Calculated properties

| Compound | Symmetry | System | Functional | Result | experiment |
|---|---|---|---|---|---|
| orthorhombic ordered Hf0.25Zr0.25Ti0.5O2 | C222 | - | CHGNet 0.3.0 (machine-learned potential) | atomic volume 13.1 Å³/atom | - |
| cesium tin(IV) iodide double perovskite | - | -1.5% equibiaxial strain in (001) | HSEsol | calculated Eg 0.48 eV | - |
| orthorhombic ordered TaAs0.5P0.5 | Imm2 | - | PBEsol | density of states within about 0.4 eV of the Fermi energy 0.184 states/eV per atom | - |
| cubic perovskite cesium lead bromide | - | - | LDA | calculated Eg 1.59 eV | - |
| trigonal hafnium iron tin carbide Hf3Fe6Sn2C | P-3m1 | - | PBEsol | atomic volume 13.4 Å³/atom | - |
| cubic strontium titanate | - | under uniaxial strain of -1.5% in the [001] direction, other dimensions fixed | PBEsol | calculated Eg (direct) 2.153 eV | unstrained SrTiO3 (cubic perovskite, Pm-3m): smallest direct gap 3.75 eV (Γ-Γ) |
| CoNi3B2 | Fmm2 | +3% uniaxial strain along [001] | PBE | density of states within about 0.2 eV of the Fermi energy 0.777 states/eV per atom; near-EF spin polarization -17.18 %; max. atomic spin moment ms 0.672 Bohr magnetons; strain energy per atom 7.948 meV per atom; uniaxial stress (+ tensile, − compressive) 9.250 GPa | - |
| Al4P2AsSb | Cm | - | PET-OMat-S (machine-learned potential) | Debye temperature from elastic wave velocities 400.6 K | - |
| orthorhombic lithium lanthanum cadmium arsenide LiLaCdAs2 | Pmmm | at 5 gigapascals | PBEsol | lattice constant a 3.956 Å; b 4.069 Å; cell length c 6.134 Å; density 6.864 g/cm^3; ⟨dNN⟩ 2.733 Å | - |
| rhombohedral ordered Si0.5Ge0.5 | R-3m | ε_biax = +1.5% in the (0001) plane, all other strains zero | LAK | average electron effective mass 0.10 m0 | - |
| rhombohedral ordered Sc0.4In0.4Al0.2N | R3m | +1.2% equibiaxial strain in (0001) | PBEsol | (0001) out-of-plane strain -0.572 % | - |
| orthorhombic barium manganese oxide BaMn2O3 | Cmmm | - | PBE | atomic volume 16.0 Å³/atom | BaMn2O3 (Immm): volume 14.23 Å³/atom (diffraction) |